Formula; Space group; System; Method; Result; observed
Ba3Hf2GeO9; P6_3/mmc; -; r2SCANh; calculated electronic band gap 5.1 eV; -
MoSbCl8; Immm; -; r2SCAN+U+rVV10; "largest atom-resolved magnetic moment 1.37 μB; magnetic polarization J 0.00 T; energy of the lowest non-ferromagnetic order relative to the ferromagnetic state -43.3 meV per magnetic atom"; -
LiTiF4; I4_1/a; -; r2SCAN+U; "density ρ 3.64 g/cm^3; energy relative to competing phases 20 meV atom⁻¹"; -
LiBa2AgBi2; P-6m2; -; hybrid DFT (HSE06); average volume per atom 33 Å³/atom; -
Ga3IrSe3; Cm; -; r2SCAN+rVV10; bulk modulus K 95 GPa; -
CoNiAs; P4/nmm; no spin; DFT (r2SCAN); "density ρ 8.96 g/cm^3; cohesive energy 4.18 eV atom⁻¹; DOS at EF 0.174 per eV per atom"; -
MgSnF6; R-3; -; hybrid DFT (HSE06); calculated lowest direct bandgap 7.80 eV; -
TaAsF8; P1; -; r2SCAN+D4; total magnetic moment per atom 0.0 Bohr magnetons per atom; -
ThOS; P4/nmm; -; hybrid DFT (HSE06); calculated lowest direct bandgap 2.00 eV; band gap = 2.22 eV (single crystal, single-crystal optical absorption)
BeNiO3; P6_3/m; -; DFT (r2SCAN); formation enthalpy -1.5 eV atom⁻¹; -
RbPdAuS2; C2/m; -; r2SCAN+rVV10; total magnetic moment per atom 0.0 Bohr magnetons per atom; -
Li17Mg12; I-43m; -; DFT-PBEsol; total magnetic moment per atom 0.0 Bohr magnetons per atom; -